Computed values

monoclinic La₃Ag₂In₄ (space group C2/m) by DFT (r2SCAN) → shear elastic modulus 34.2 GPa, tensile modulus 86.0 GPa, Poisson ratio 0.26, mass density 7.41 g/cm3, bulk modulus (K) 57.1 GPa, universal anisotropy factor AU 0.35
cubic Y₂CuGa (space group Fm3̄m) by DFT (r2SCAN) → Y 4d PDOS at EF (states/eV/Y atom) 0.88, Cu 3d PDOS at EF (states/eV/Cu atom) 0.11, Ga 4s PDOS at EF (states/eV/Ga atom) 0.034, Ga 4p PDOS at EF (states/eV/Ga atom) 0.14
YCu3Rh4O12 (space group Im-3) by DFT (r2SCAN) → distance between the nearest copper and oxygen atoms 1.88 angstrom, distance between the nearest rhodium and oxygen atoms 2.00 angstrom, distance between the nearest yttrium and oxygen atoms 2.56 angstrom
LaMgIr (space group Pnma), 193Ir Mössbauer spectrum by DFT (r2SCAN) → Ir IS vs. Ir metal 2.08 mm/s
orthorhombic La₆SiN₄ (space group Cmcm) by DFT (r2SCAN) → shear elastic modulus 43.1 GPa, tensile modulus 111 GPa, Poisson ratio 0.29, mass density 6.43 g/cm3, bulk modulus (K) 87.1 GPa, universal anisotropy factor AU 0.06
hexagonal TiNiC (space group P6̄2m) by DFT (r2SCAN) → ε1 at 633 nm 3.7, imaginary part of the relative permittivity at 633 nm 20
orthorhombic UBrCl₂ (space group Cmcm) by r2SCAN+rVV10 → E_f -2.15 eV atom⁻¹; vs lab value: UBrCl2 (phase not stated): formation enthalpy -202.1 kcal/mol, or -2.191 eV/atom (298 K, relative to gaseous Br2 or I2, inferred from tabulated entropies)
ScGa6Al (space group P4/mmm) by DFT (r2SCAN) → width of the photon-energy range with hyperbolic dispersion 0.00 eV, avg. Im ε_inter for λ from 800 to 2500 nm 101
NaCa6TiSi4O16(O2) (space group P-1) by DFT (r2SCAN) → volume per atom 13.2 Å³/atom; vs lab value: volume 13.02 Å³/atom (diffraction)
orthorhombic Mg₆FeVO₈ (space group Cmmm) by r2SCAN+U → mean atoms-in-molecules (AIM) charge on Mg 1.75 e, mean atoms-in-molecules (AIM) charge on Fe 1.40 e, mean atoms-in-molecules (AIM) charge on V 1.45 e, mean atoms-in-molecules (AIM) charge on O -1.67 e
orthorhombic ZrTa₃B₄ (space group Pmm2) by DFT (r2SCAN) → imaginary part of the interband dielectric function at 3 eV 15, imaginary part of the interband dielectric function at 5 eV 13
TeSeI2 (space group Cm) by r2SCAN+rVV10 shifted to the HSE06 gap → n(0) 3.41, optical permittivity ε_opt 11.6, index of refraction at 589 nm 4.45, birefringence Δn at long wavelengths 0.553, birefringence at 589 nm 1.996, direct absorption onset at α = 1 μm⁻¹ 1.13 eV
monoclinic MoC₃OS₂Cl₇ (space group Pc) by r2SCAN+U+rVV10 → valence band effective density of states Nv at 300 K 5.8e+20 cm^-3, ΔE to next VB (same spin) 0.00 eV, absolute energy difference between the majority- and minority-spin VBMs 0.41 eV
monoclinic calcium neptunate (space group C2/m) by DFT (r2SCAN) → hole effective mass along [010] 1.3 m₀, mh* along a 3.4 m₀
CaCo2Mn4O12 (space group C2) by r2SCAN+U+rVV10 → hole effective mass parallel to the layers 3.1 m₀, mdh* 11 m₀, valence band effective density of states Nv at 300 K 8.6e+20 cm^-3, ΔE to next VB (same spin) 0.22 eV, absolute energy difference between the majority- and minority-spin VBMs 0.45 eV
tetragonal FeCo₂Al₄ (space group I4/mmm) by DFT (r2SCAN) → magnetization M 0.03 Bohr magnetons per atom